DFT results

compound	space group	case	functional	remark	result	experiment
ZrV2B2	I4/mmm, No. 139	-	GGA-PBEsol	-	C33 504.8 GPa; C44 173.2 GPa; Poisson's ratio (Hill) 0.259	-
Rb2Hg4ScAlTe8	P222, No. 16	-	vdW-DF2	-	volume 42 Å³/atom	-
Pd2Sn2Te5Se3	P1, No. 1	-	DFT-LDA	-	N(E) within ~0.4 eV of E_F 0.513 states/eV per atom	-
1T-TaS2	P-3m1, No. 164	2D sheet, 1 layer thick	r2SCAN+D3(BJ)	-	mean NN distance 2.468 Å; geometric thickness (center to center of the outermost atoms) 3.029 Å; lattice constant a 3.375 Å	-
Ba2AlNbO6	P4/mmm, No. 123	-	r²SCAN	-	lattice constant a 4.012 Å; unit-cell parameter c 7.999 Å	-
Pt3In2	P63/mmc, No. 194	Be replacing Pt (Be_Pt), 1/24 substitution	v2-sregTM	-	N(E) within ~0.4 eV of E_F 0.254 states/eV per atom	-
lautite (CuAsS)	Pnma	(110) surface, 3.6 Å film	r²SCAN	-	E_vac − E_F 5.2 eV	-
pyrite LiO2(001) surface	-	film 7.2 angstroms in thickness	r2SCAN+D4	-	E_vac − E_F 5.7 eV	-
Ru4SbAs3S4	P1, No. 1	-	HSE	-	Sb–neighbour distance averaged over the 4 closest atoms 2.481 Å	-
Ca3N2(11-20) surface	P-3m1, No. 164	film 7.7 angstroms in thickness	HSEsol	-	ionisation energy 3.2 eV	-
MgCdZn6O8	Pm, No. 6	neutral Cd interstitial (Cd_i), 32 atoms per supercell	HSE	-	computed widest gap in the density of states around E_F 1.247 eV; computed HOMO-LUMO gap 0.786 eV	-
Ti2TaNbC4	P4mm	-	r²SCAN	-	lattice constant a 3.119 Å; unit-cell parameter c 8.807 Å; ρ_calc 8.092 g/cc; mean NN distance 2.148 Å; separation of the closest pair of atoms 2.108 Å	-
Ca3Pd2Au7(100) surface	C2/m, No. 12	film 13.5 angstroms in thickness	r2SCAN+SOC	doubtful: it includes the strain energy of another functional's geometry	specific surface energy 1.0 J m-2	-
MoSi2-type Ti2Pd	I4/mmm, No. 139	-	HLE17	-	N(E) within ~0.4 eV of E_F 0.974 states/eV per atom	-
GaTeSiAs	P3m1, No. 156	-	HSE06+D3	-	lattice constant a 3.852 Å; unit-cell parameter c 8.294 Å; ρ_calc 4.679 g/cc; mean NN distance 2.452 Å; avg. interlayer spacing 8.294 Å	-
MgHgSi2As4	I-4, No. 82	Sb replacing Si (Sb_Si) (site 2 of 2), 1/16 substitution	r²SCAN	-	lattice constant a 5.935 Å; unit-cell parameter c 10.93 Å; volume change per atom 1.674 %	-
Mn4Ru4Rh4SiGe3	P-43m	-	GGA-PBEsol	-	net spin moment 1.0 Bohr magnetons per atom	-
LaNiP	P63/mmc	Se substituting for P, 1 in 12	HSE	-	substitution energy -0.2 eV	-
InAl4As2Sb3	Cm, No. 8	-	GGA-PBEsol	-	computed band gap 0.8 eV	-
SrTlO2Br(010) surface	P21/m, No. 11	film 8.7 angstroms in thickness	HSE	-	computed minimum direct band gap 3.512 eV	-
FrTl2Cl3	I4/mmm, No. 139	-	rev-vdW-DF2	-	electron effective mass 0.57 m0	-
IrCo2Ga	F-43m, No. 216	-	r²SCAN	-	volume 13 Å³/atom	-
CuP2	P21/c, No. 14	-	GGA-PBEsol	-	volume 16 Å³/atom	volume = 16.14 Å³/atom (diffraction)
CrWTiHf2N5	Imm2, No. 44	-	r²SCAN	doubtful	volume 10 Å³/atom	-